First-principles data

* C9H9BrCuN5 in P-1: r²SCAN+rVV10 distance to the next valence band 0.12 eV
* Fe1 Mn4 V5 in P4/mmm: r2SCAN plasma frequency 4.14 eV, rms Fermi velocity 3.65 ×10⁵ m/s, resistivity times mean free path 12.4 ×10⁻¹⁶ Ω m², lowest plasma frequency 4.09 eV, highest plasma frequency 4.24 eV, resistivity times mean free path along best axis 12.3 ×10⁻¹⁶ Ω m²
* ordered Ba0.5Sr0.5Se0.5S0.5 in R3m: r²SCAN+rVV10 quadrupole coupling size (S) 0.834 MHz, highest NQR line (S) 0.417 MHz
* BaFe4Sb2O12 in I4/m: r²SCAN+U mean electron effective mass 8.70 m_e
* orthorhombic CaTiO3 in Pnma: r2SCAN shear modulus 113 GPa, Young's modulus 283 GPa, Poisson ratio 0.25, density 4.05 g/cm³, hydrostatic bulk modulus 191 GPa, universal anisotropy index 0.04; vs measured: shear modulus = 104 GPa (perovskite), Poisson's ratio = 0.25 (perovskite), density = 4.02 g/cm³ (ceramic, fired body), bulk modulus = 170.9 GPa (orthorhombic perovskite, single crystal, single-crystal XRD equation of state)
* Au1 S1 Te2 in P-1: r²SCAN+rVV10 (remark: metallic, and in good metals electrons carry most of the heat) bulk over shear modulus 2.10, longitudinal sound speed 2.03 km/s, transverse sound speed 1.09 km/s, mean sound speed 1.22 km/s, Debye temperature 122 K, minimum lattice thermal conductivity 0.26 W/(m K)
* Br2 Cl4 Nb1 Rb2 in I4/mmm: r²SCAN+rVV10 volume 29.1 Å³/atom
* B6 Ni21 V2 in Fm-3m: r2SCAN field gradient Vzz (V) 0.00 ×10²¹ V/m², field gradient Vzz (B) 0.31 ×10²¹ V/m², field gradient's asymmetry (B) 0.00, quadrupole coupling size (B) 0.302 MHz, highest NQR line (B) 0.151 MHz
* C12H12CoO6 in P21/c: r²SCAN+rVV10 effective density of valence states at 300 K 2.5e+20 per cm³, distance to the next valence band of its spin 0.00 eV, distance to the valence top of the other spin 0.69 eV
* PaMnAsO in P4/nmm: r2SCAN states at Fermi level with spin-orbit coupling 0.77 per eV per atom
* Rb3Mn2Cl7 in I4/mmm: r²SCAN+U+rVV10 shifted to the HSE06 gap refractive index at long wavelengths 1.70, electronic permittivity 2.89, refractive index at 589 nm 1.73, birefringence at long wavelengths 0.004, birefringence at 589 nm 0.004, Abbe number 41
* La2AuScTe5 in Cmc21: r²SCAN+rVV10 field gradient Vzz (Sc) -1.37 ×10²¹ V/m², field gradient's asymmetry (Sc) 0.64, quadrupole coupling size (Sc) 7.27 MHz, highest NQR line (Sc) 1.49 MHz
* C9H18N4O2 in P-1: r²SCAN+rVV10 formation energy -0.26 eV/atom
* C6H3B3F9K3 in P-1: r²SCAN+rVV10 hole mass (at 8° from c) 30 m_e
* Br6 Cs1 In2 Sc1 in P21/c: r²SCAN+rVV10 calculated band gap 2.23 eV
* Cs3 Te18 Tm11 in C2/m: r²SCAN+rVV10 (remark: 4f levels left out) calculated least direct gap 1.22 eV, calculated band gap with spin-orbit coupling 0.88 eV, calculated least direct gap with spin-orbit coupling 1.00 eV